According to r²SCAN0, gamma-Si₃N₄ has a calculated band gap Eg of 5.9 eV. In the lab, it shows a band gap of 4.8 eV (c (cubic)). At the DFT-PBE level, Cd2Hg3ZnTe6 [Cm] (remark: doubtful: the gap is so narrow that the bands may be crossed or inverted) shows a calculated band gap Eg of 0.1 eV. At the HSE03 level, HfO2 [Pca21] shows a calculated band gap Eg of 5.8 eV. In the lab, HfO2 (phase not stated) shows a band gap of 5.6 eV. According to revPBE, an atomically thin sheet of TaSe₂ has a calculated band gap Eg of 0.0 eV. According to HSE06@PBE, CsPbIClBr [Pmmm] has a calculated band gap Eg of 1.8 eV. At the HSE06@PBE level, Sr₂HfO₄ [Pbam] shows a calculated band gap Eg of 5.1 eV. At the BLYP level, the (100) surface plane of TiNiGeSi [Pmn2₁] (t_film = 7.7 Å) shows a calculated band gap Eg of 0.0 eV. At the DFT-HSE06 level, the (001) surface plane of CaMgSi [Pnma] (t_film = 4.1 Å) shows a calculated band gap Eg of 0.8 eV. Experiment gives bulk CaMgSi (Pnma) a band gap of 0.26 eV (photoemission). At the rSCAN level, the (010) surface plane of TaVO₅ [P2₁/m] (t_film = 9.3 Å) shows a calculated band gap Eg of 1.4 eV. At the DFT-HSE06 level, TiSi2O6 [C2] shows a calculated band gap Eg of 5.9 eV. At the PBE+D3(BJ) level, Bi₂Te₃ [R3̄m] shows a calculated band gap Eg of 0.2 eV. As measured, Bi2Te3 (R-3m) has a band gap of 0.15 eV (rhombohedral tetradymite, spectroscopy). According to rSCAN, MoSeTe [P6₃mc] has a calculated band gap Eg of 0.8 eV. According to GFN1-xTB (tight binding), SiC₇ [P4̄3m] has a calculated band gap Eg of 4.6 eV. According to DFT-r2SCAN, the (11-20) surface of Li2Si [R-3m] (4.3 Å film) has a calculated band gap Eg of 0.0 eV. According to HSE06@PBE, a sheet of Hf3ZrSSe7 [Cm] (1 layer) has a calculated band gap Eg of 1.3 eV. At the DFT-HSE06 level, an atomically thin sheet of Sn₂GeSe₆ [R3̄] (layer number N = 1) shows a calculated band gap Eg of 1.1 eV. According to DFT-PBEsol, Al10As2Sb3P5 [Pm] has a calculated band gap Eg of 0.6 eV. At the HSE06@PBE level, an atomically thin sheet of SnGeS₂ [Pmc2₁] (3-layer) shows a calculated band gap Eg of 1.1 eV. At the DFT-PBEsol level, the (001) surface of Ti2WSi6 [C222] (12.9 Å film) shows a calculated band gap Eg of 0.0 eV. At the DFT-PBE level, a film with its surfaces parallel to the (112̄0) planes of CdZn (≈9 Å thick, Cd → In substitution at the outermost Cd sites) shows a calculated band gap Eg of 0.0 eV. According to RPBE, a film with its surfaces parallel to the (100) planes of IrCoGeSi (thickness t ≈ 14 Å (ordered-cell indices), Ta substitution at the outermost Ge sites) has a calculated band gap Eg of 0.0 eV. At the DFT-PBE level, NbFeSb [F-43m] shows a calculated band gap Eg of 0.5 eV. Experimentally, NbFeSb (F-43m) has a band gap of 0.51 eV (at an unstated temperature, from high-temperature transport measurements). According to PW91, the (0001) surface plane of MoPb₂ [P6₂22] (t_film = 12.6 Å) has a calculated band gap Eg of 0.0 eV. At the DFT-HSE06 level, the (112̄0) surface plane of Al₂NP [P3m1] (t_film = 7.0 Å) shows a calculated band gap Eg of 2.4 eV. According to non-SCC DFTB+LJ (tight binding), a sheet of BN [Fmm2] (2 layers) has a calculated band gap Eg of 3.8 eV. When BN (hexagonal monolayer, P63/mmc) is measured, the optical gap is 6.1 eV (monolayer, film, 10 K, deep-UV reflectance). According to DFT-PBEsol, the (11-20) surface of CdZn2SSe2 [P3m1] (6.0 Å film) has a calculated band gap Eg of 1.9 eV. According to PBE0+D3(BJ)-ATM, InGaZnO₄ [R3m] has a calculated band gap Eg of 3.8 eV. In experiments on InGaZnO4 (phase not stated), the band gap is 3.4 eV. According to DFT-HSE06, an atomically thin sheet of PtS₂ [P3̄m1] (3-layer) has a calculated band gap Eg of 1.1 eV. When PtS2 (1T layered, P-3m1) is measured, the band gap is 1.03 eV (few layers, film, 3.8 nm, 77 K, STS). According to HSE06@PBE, BaPbZrSnO6 [Pmm2] has a calculated band gap Eg of 4.7 eV. According to WC, the (112̄0) surface plane of HgZnTe₂ [R3m] (t_film = 6.7 Å) has a calculated band gap Eg of 1.1 eV. At the DFT-PBEsol level, Cu₄OSe [P4̄3m] shows a calculated band gap Eg of 1.1 eV. At the DFT-r2SCAN level, TiMo₂S₄ [C2/m] shows a calculated band gap Eg of 0.0 eV.